Simulation summary

Calculations on SrPaBr₆ (C2/c) with HSE06 yield a calculated lowest direct bandgap of 3.34 eV.

Calculations on TlSnVCl₆ (P312) with r²SCAN+U+rVV10 yield a calculated lowest direct bandgap of 0.63 eV and a calculated electronic band gap Eg with SOC included of 0.58 eV.

With r²SCAN+rVV10, we obtain for Rb₂PrErTe₄ (P2/m) (remark: 4f levels left out) a calculated lowest direct bandgap of 1.53 eV, a calculated electronic band gap Eg with SOC included of 1.23 eV and a calculated direct band gap with SOC of 1.23 eV.

Calculations on LiGaSnSe₄ (I4̄) with HSE06 yield a calculated lowest direct bandgap of 2.63 eV, a calculated electronic band gap Eg with SOC included of 2.49 eV and a calculated direct band gap with SOC of 2.49 eV.

Calculations on tetragonal barium titanium oxide with GW (G₀W₀@r²SCAN) yield a calculated lowest direct bandgap of 4.00 eV, a quasiparticle renormalization factor Z at the VBM of 0.73, a CBM quasiparticle weight Z of 0.75, a calculated electronic band gap Eg with SOC included of 3.51 eV and a calculated direct band gap with SOC of 3.97 eV. When it is measured, the smallest direct gap is 3.05 eV (298 K, optical absorption) and the band gap is 3.2 eV (undoped).

With r²SCAN+U, we obtain for Rb₂MgVF₆ (Fm3̄m) a calculated lowest direct bandgap of 3.58 eV.

Calculations on Bi2Pd(SeO3)4 (P21/c) with HSE06 yield a calculated lowest direct bandgap of 3.88 eV, a calculated electronic band gap Eg with SOC included of 3.74 eV and a calculated direct band gap with SOC of 3.77 eV. Experimentally, Bi2Pd(SeO3)4 (P21/c) has a band gap of 2.06 eV (powder, diffuse reflectance absorption edge).

Calculations on CsEuVS₄ (P2₁/m) with r²SCAN+rVV10 yield a calculated lowest direct bandgap of 0.17 eV.

Calculations on ordered KNa₀.₅Li₀.₅Te (Ibam) with r²SCAN+rVV10 yield a calculated lowest direct bandgap of 2.84 eV and a calculated electronic band gap Eg with SOC included of 2.60 eV.

Calculations on orthorhombic gallium sesquiselenide with GW (G₀W₀@r²SCAN) yield a calculated lowest direct bandgap of 2.06 eV, a quasiparticle renormalization factor Z at the VBM of 0.77, a CBM quasiparticle weight Z of 0.80, a calculated electronic band gap Eg with SOC included of 1.95 eV and a calculated direct band gap with SOC of 2.04 eV. As measured, Ga2Se3 (phase not stated) has a band gap of 1.98 eV. As measured, Ga2Se3 (α, sphalerite, F-43m) has a smallest direct gap of 2.1 eV.

With HSE06, we obtain for Fr₂AgBiF₆ (Fm3̄m) a calculated lowest direct bandgap of 5.22 eV, a calculated electronic band gap Eg with SOC included of 3.85 eV and a calculated direct band gap with SOC of 4.35 eV.

Calculations on Y₃CrSe₆ (Pnnm) with HSE06 yield a calculated lowest direct bandgap of 1.01 eV.

With r²SCAN+rVV10, we obtain for NaPaBr₆ (C2/m) a calculated lowest direct bandgap of 2.25 eV and a calculated electronic band gap Eg with SOC included of 2.08 eV.

With HSE06, we obtain for Ra2NpS4 (Pbam) a calculated lowest direct bandgap of 2.45 eV.

With r²SCAN+rVV10, we obtain for trimagnesium diantimonide (R3̄c) a calculated lowest direct bandgap of 0.29 eV and a calculated electronic band gap Eg with SOC included of 0.21 eV. Experimentally, Mg3Sb2 (hexagonal, P-3m1) has a band gap of 0.82 eV.

With HSE06, we obtain for C₃H₄KN₃OS₃ (P1̄) a calculated lowest direct bandgap of 3.15 eV and a calculated electronic band gap Eg with SOC included of 3.15 eV.

With HSE06, we obtain for C₁₇H₁₃NO₄Ti (P2₁) a calculated lowest direct bandgap of 3.61 eV and a calculated electronic band gap Eg with SOC included of 3.61 eV.

Calculations on Cs₂Ni(NO₃)₄ (P1̄) with HSE06 yield a calculated lowest direct bandgap of 5.00 eV.

Calculations on C₄H₇NO₅ (P2₁2₁2₁) with HSE06 yield a calculated lowest direct bandgap of 6.20 eV and a calculated electronic band gap Eg with SOC included of 6.20 eV.

With r²SCAN, we obtain for Ba₂Cm(BO₃)₂Cl (P2₁/m) a calculated lowest direct bandgap of 3.72 eV.

With HSE06, we obtain for Cs₄CdCl₆ (R3̄c) a calculated lowest direct bandgap of 5.48 eV and a calculated electronic band gap Eg with SOC included of 5.43 eV.

Calculations on BiNiO₄ (I4₁md) with HSE06 yield a calculated lowest direct bandgap of 1.00 eV and a calculated electronic band gap Eg with SOC included of 1.03 eV.

Calculations on NaYCr₂O₈ (I4̄m2) with HSE06 yield a calculated lowest direct bandgap of 3.51 eV and a calculated electronic band gap Eg with SOC included of 3.51 eV.

With HSE06, we obtain for ordered Zr₀.₅Ti₀.₅CoSb (Pm) a calculated lowest direct bandgap of 1.45 eV, a calculated electronic band gap Eg with SOC included of 1.44 eV and a calculated direct band gap with SOC of 1.44 eV.